Computed values

YFI2 (P63/mmc, hexagonal) was studied in r2SCAN+D3(BJ), where its hole mass (harmonic mean over directions) equals 0.674 m_e.

L12 Rh3V (uniaxial [001] strain of -2.4%) was studied in DFT (PBEsol), where its volume equals 13 Å³ per atom. Measurements on unstrained Rh3V (Pm-3m) find a volume of 13.55 Å³/atom (diffraction).

Within HSE06 hybrid DFT, the tantalum zirconium vanadium nitride Ta3ZrVN5 (P3m1, trigonal) is found to have a volume of 10 Å³ per atom.

the tin zinc telluride SnZnTe2 (P3m1, trigonal) was studied in r2SCAN+rVV10, where its mean electron mass equals 0.30 electron masses.

the potassium silver antimonide K2AgSb (Cmcm, orthorhombic) (uniaxial [100] strain of -1.5%) was studied in PET-OMat-S+D3(BJ) (machine-learned potential), where its volume equals 33 Å³ per atom. As measured, unstrained K2AgSb (C2221) has a volume of 33.97 Å³/atom (diffraction).

intermetallic MnTiNbAu (Cmm2, orthorhombic) was studied in r2SCAN meta-GGA, where its lattice constant a equals 4.618 Å, its lattice constant b equals 4.619 Å, its lattice constant c equals 6.194 Å, its density equals 9.869 g/cm³, its mean distance to the nearest neighbour equals 2.745 Å and its mean distance from Mn to its 14 nearest neighbours equals 2.956 Å.

Sn5SSe2Te2 (I4mm, tetragonal) was studied in MACE-MPA-0 (machine-learned potential), where its energy of formation equals -0.4 eV per atom.

In4NPAs2 (R3m, rhombohedral) (uniaxial [1-100] strain of +1%) was studied in r2SCAN meta-GGA (remark: without LO-TO splitting), where its top optical phonon equals 503 cm⁻¹.

Within DFT (PBEsol), intermetallic Co3IrPt8 (C2/m, monoclinic) is found to have a density of 19.07 g/cm³, a mean distance to the nearest neighbour of 2.661 Å, a lattice constant a of 8.956 Å, a lattice constant b of 8.185 Å, a lattice constant c of 4.660 Å and a β of the conventional cell of 100.3 °.

Within r2SCAN meta-GGA, intermetallic AuZn5 (P-62m, hexagonal) (at 10 GPa) is found to have a lattice constant a of 4.667 Å, a lattice constant c of 4.284 Å, a density of 10.76 g/cm³, a mean distance to the nearest neighbour of 2.640 Å, a shortest distance from Au to its first shell of neighbours of 2.677 Å and a longest distance from Au to its first shell of neighbours of 2.695 Å.

Within PET-OMAD-S (machine-learned potential), the thallium cadmium rhodium chloride TlCdRhCl6 (P312, trigonal) (-1% biaxial strain parallel to (10-10)) is found to have a lowest optical phonon at the zone centre (negative if imaginary) of 21.15 cm⁻¹.

NbSrP2O8 (C2/m, monoclinic) was studied in WC, where its volume equals 13 Å³ per atom.

Within r2SCAN meta-GGA, intermetallic Y3Co2Ga (P4/mmm, tetragonal) is found to have an elastic constant C33 of 133.1 GPa, an elastic constant C44 of 47.75 GPa, a largest spin moment on one atom of 1.488 μB, a Poisson's ratio (Hill average) of 0.233, a longitudinal speed of sound in a polycrystal of 4.699 km/s and a transverse speed of sound in a polycrystal of 2.772 km/s.

intermetallic TaRu2Al3 (P4mm, tetragonal) was studied in MACE-MPA-0 (machine-learned potential), where its lowest optical phonon at the zone centre (negative if imaginary) equals 100.1 cm⁻¹.

intermetallic RhNiAl2 (Fm-3m, cubic) was studied in BEEF-vdW, where its volume equals 13 Å³ per atom.

Within WC, the lead aluminum niobium oxide Pb2AlNbO6 (I4/m, tetragonal) is found to have a theoretical smallest direct gap of 2.614 eV.

Within HSE06 hybrid DFT, intermetallic HfZr2Ru3 (P4/mmm, tetragonal) is found to have an elastic constant C33 of 403.9 GPa, an elastic constant C44 of 88.42 GPa, a Poisson's ratio (Hill average) of 0.272, a longitudinal speed of sound in a polycrystal of 5.688 km/s, a transverse speed of sound in a polycrystal of 3.186 km/s and an elastic Debye temperature of 410.2 K.

Ga5InP3Sb3 (P3m1, trigonal) (-2% biaxial strain parallel to (11-20)) was studied in r2SCAN+D3(BJ), where its energy relative to the unstrained cell equals 9.001 meV/atom and its mean in-plane stress, positive in tension equals -2.814 GPa.

Within r2SCAN meta-GGA, the rubidium vanadium fluoride Rb2VF4 (I4/mmm, tetragonal) (+1% biaxial strain parallel to (001)) is found to have a highest zone-centre vibration of the computed cell of 485.2 cm⁻¹, a largest spin moment on one atom of 2.413 μB, an energy relative to the unstrained cell of 1.288 meV/atom and a mean in-plane stress, positive in tension of 1.171 GPa.

aluminum nitride (AlN) (P42/mnm, tetragonal) was studied in r2SCAN meta-GGA, where its theoretical band gap equals 4.5 eV. When AlN (wurtzite, P63mc) is measured, the band gap is 6.3 eV (298 K).

Fe3Co4Ge (P4/mmm) (at 2 GPa) was studied in PBEsol+SOC, where its density of states within about 0.2 eV of the Fermi level equals 0.782 states/eV per atom, its largest spin moment on one atom equals 2.797 μB and its largest orbital moment on one atom, in size equals 0.073 μB.

VCa2AsO7 (Cm, monoclinic) (uniaxial [100] strain of -0.5%) was studied in DD-r2SCANH, where its theoretical band gap equals 7.0 eV.

Within r2SCAN meta-GGA, CsScTe2 (R-3m) is found to have an energy of formation of -1.5 eV per atom.

C54 Al2Ru (-1% biaxial strain parallel to (100)) was studied in r2SCAN meta-GGA, where its theoretical band gap equals 0.2 eV. As measured, unstrained Al2Ru (Fddd) has a band gap of 0.3 eV (polycrystal, 95% dense, Arrhenius fit of resistivity above 500 K).

intermetallic Sr3CaHg8 (Cm, monoclinic) was studied in DFT (PBEsol), where its density of states within about 0.4 eV of the Fermi level equals 0.566 states/eV per atom and its highest zone-centre vibration of the computed cell equals 163.1 cm⁻¹.

Within DFT (PBEsol), Al3PSb2 (P3m1, trigonal) is found to have a lowest optical phonon at the zone centre (negative if imaginary) of 44.87 cm⁻¹.

the mercury zinc sulfide Hg2Zn3S5 (R3m, rhombohedral) was studied in r2SCAN meta-GGA, where its lowest optical phonon at the zone centre (negative if imaginary) equals 21.82 cm⁻¹.

HfRuI6 (P-31m) (+1.5% biaxial strain in the (0001) plane) was studied in r2SCAN+D3(BJ), where its theoretical smallest direct gap equals 1.486 eV.

Within vdW-DF3-opt1, the tin germanide SnGe (P-3m1, trigonal) is found to have a volume of 28 Å³ per atom.

intermetallic Pd2CuZn6 (P-62m, hexagonal) was studied in rev-vdW-DF2, where its density of states within about 0.2 eV of the Fermi level equals 0.266 states/eV per atom.

Within r2SCAN meta-GGA, the sodium copper gallium fluoride Na2CuGaF6 (C2/m, monoclinic) is found to have a static permittivity of 5.

Within DFT (PBEsol), the platinum gallium germanide Pt4GaGe (P4/mmm, tetragonal) is found to have an energy of formation of -0.5 eV per atom.